Calculated properties

1. CsI (Fm-3m): r2SCAN+rVV10 cell volume per atom 56.5 A^3/atom; vs expt.: CsI (Pm-3m): volume 47.62 Å³/atom (diffraction)
2. NaPdIn (Cmcm): r2SCAN cell volume per atom 24.9 A^3/atom
3. christelite (Cu2Zn3(SO4)2(OH)6·4H2O): r2SCAN+rVV10 cell volume per atom 8.9 A^3/atom
4. sodium dihydrogen phosphate (NaH2PO4) (Fdd2, no. 43): r2SCAN cell volume per atom 9.9 A^3/atom; vs expt.: NaH2PO4 (P21/c): volume 10.36 Å³/atom (30 K, diffraction)
5. CsLiCl2 (P3221, no. 154): r2SCAN+rVV10 cell volume per atom 31.3 A^3/atom
6. tetragonal zirconium oxysulfide: HSE06 cell volume per atom 13.6 A^3/atom; vs expt.: ZrOS (P213): volume 15.40 Å³/atom (diffraction)
7. NaAg3Fe2O6 (C2/m, no. 12): r2SCAN+U cell volume per atom 12.6 A^3/atom
8. K4GaCr2F12 (I41md): r2SCAN+U cell volume per atom 14.4 A^3/atom
9. CsScO2 (Cmce): r2SCAN cell volume per atom 22.2 A^3/atom
10. Pt3Bi (Pm-3m): r2SCAN cell volume per atom 17.8 A^3/atom
11. RaAg2Hg2S4 (P4/nbm, no. 125): r2SCAN+rVV10 cell volume per atom 28.6 A^3/atom
12. sodium yttrium bromide (Na3YBr6) (P-31c, no. 163): PBE cell volume per atom 32.8 A^3/atom